Computed values

Formula; Space group; Functional; Remark; Calculated E_gap [eV]; lab value
Al(IO3)3; P63; HSE06 hybrid DFT; -; 4.94; -
BaY2O4; Pnma; HSE06 hybrid DFT; -; 4.86; -
ScIn7O12; C2/c; HSE06 hybrid DFT; -; 2.97; -
CsAg₃Se₂; C2/m; HSE06 with spin-orbit coupling; -; 0.93; -
ZnBeGeSiN₄; Pc; HSE06 hybrid DFT; -; 5.02; -
Na₅Nd₄Cu(BO₃)₆; Cm; HSE06 hybrid DFT; 4f levels left out; 4.50; -
gamma-NaAlO₂; -; HSE06 hybrid DFT; -; 5.46; -
BiAl(BO₃)₂; R3̄; DD-RSH-CAM with spin-orbit coupling; -; 5.77; -
Cs₂GeTe₃; C2/m; HSE06 hybrid DFT; -; 1.46; -
Hf₃N₄; Pnma; HSE06 hybrid DFT; -; 1.06; Hf3N4 (I-43d): band gap = 1.8 eV (at an unstated temperature, by x-ray absorption and emission)
BaAcSiO3N; P21/c; HSE06 hybrid DFT; -; 4.21; -
CaTe; P6₃/mmc; HSE06 hybrid DFT; -; 2.43; CaTe (Fm-3m): optical gap = 4.1 eV